Computed values

- tetragonal AuInGeS₄ [I4̄], in the unit cell of AgInGeS₄: DFT (PBEsol) computed band gap 0.96 eV
- trigonal GaAl₂P₃ [P3m1], +1.6% uniaxial deformation along [0001]: GW (G₀W₀@PBE) computed band gap 2.18 eV
- orthorhombic Mg₃OSe₂ [Immm]: DFT (PBEsol) computed band gap 0.92 eV
- monoclinic ordered TiSi₀.₆Ge₀.₄ [Cm], in the unit cell of Sn₅Si₃Ge₂: HSE03 computed band gap 0.00 eV
- tetragonal Os₄Pd₅ [I4/mmm]: r2SCAN+rVV10 computed band gap 0.00 eV
- TiRu5Al4 [P4/mmm]: HSE06 hybrid DFT computed band gap 0.00 eV
- hexagonal Ba₂SrI₆ [P6̄2m]: DFT (PBEsol) computed band gap 2.66 eV
- Al3LuSc2O9 [P3m1]: DD-PBE0 computed band gap 4.61 eV
- tetragonal Sr₂Au₃AlPb₄ [P4̄m2], in the unit cell of Sr₂Au₃AlGe₄: r2SCAN meta-GGA computed band gap 0.00 eV
- hexagonal Y₃Au₂Ag₃ [P6̄2m], +2% uniaxial deformation along [112̄0]: DFT (PBEsol) computed band gap 0.00 eV
- rhombohedral ordered Hg₀.₅Mg₀.₅Se₀.₅Te₀.₅ [R3m]: WC computed band gap 0.00 eV
- monoclinic C₄H₆N₆S₃ [C2/c]: r2SCANh computed band gap 2.74 eV
- tetragonal Co₂Pt₄AuPd [P4mm]: HSE12 computed band gap 0.00 eV
- triclinic C₁₄H₁₆Cl₂N₂O₆ [P1̄], under biaxial strain of -1.2% in the (100) plane: r2SCAN+D3(BJ) computed band gap 1.65 eV
- CdAsI [P21/m]: HISS computed band gap 0.00 eV
- body-centered cubic Ag₃PO₄, under biaxial strain of +2.25% in the (001) plane: optB88-vdW computed band gap 0.23 eV
- Sr2FeCuO4 [C2/m], at 1.5 GPa: HSE06 hybrid DFT computed band gap 2.52 eV
- orthorhombic SrYMg₄Co₂ [Amm2], in the unit cell of SrYMg₄Pt₂: r2SCAN meta-GGA computed band gap 0.00 eV
- alpha-NiMoO₄, under biaxial strain of +0.8% in the (001) plane: r2SCAN meta-GGA computed band gap 2.34 eV [measured: unstrained NiMoO4 (monoclinic alpha-NiMoO4, C2/m): band gap = 2.35 eV (powder, UV-Vis absorption)]
- trigonal In₃Ag₂Co₂Sb₃ [P3m1], -2.4% uniaxial deformation along [11̄00]: HSE06 hybrid DFT computed band gap 0.00 eV
- tetragonal BaAl₂TiO₆ [P4/mmm]: TASK computed band gap 0.74 eV
- orthorhombic ErSeI [Pmmn], under biaxial strain of +1% in the (001) plane: HSE06+D3(BJ) (remark: not the ground state; doubtful) computed band gap 2.86 eV
- tetragonal Rb₂SbSeCl₅ [I4mm], +2.25% [110]/[001] shear strain: BEEF-vdW computed band gap 0.00 eV
- tetragonal FeGe₂ [P4/mmm], ISPIN = 1: AM05 computed band gap 0.00 eV [measured: FeGe2 (I4/mcm): band gap = 0 eV (metallic, no gap)]
- rhombohedral Sc₃GaO₆ [R3]: evGW0@r2SCAN computed band gap 7.09 eV
- hexagonal MoTe₂ [P6₃mc]: rSCAN computed band gap 0.00 eV [measured: MoTe2 (2H, P63/mmc): band gap = 0.88 eV (300 K, infrared measurement at ambient conditions)]
- orthorhombic ZrSiO₄ [Cmmm]: PBE0 computed band gap 3.68 eV [measured: ZrSiO4 (phase not stated): band gap = 6.5 eV (approximate)]
- AlSiSb [P3m1], -3% biaxial strain in the (11-20) plane: M06-2X computed band gap 2.28 eV
- triclinic C₄H₈N₃O₄As [P1], in the unit cell of C₄H₈N₃O₄P: HSE06+D3 computed band gap 4.64 eV
- tetragonal Ta₃Ni₄ [I4/mmm], under biaxial strain of -1.6% in the (110) plane: r2SCAN meta-GGA computed band gap 0.00 eV
- trigonal MgAl₂SnO₆ [P3̄m1]: r2SCAN meta-GGA (remark: doubtful) computed band gap 0.51 eV
- tetragonal TiVO₄ [I4̄m2]: HSE06 hybrid DFT computed band gap 0.00 eV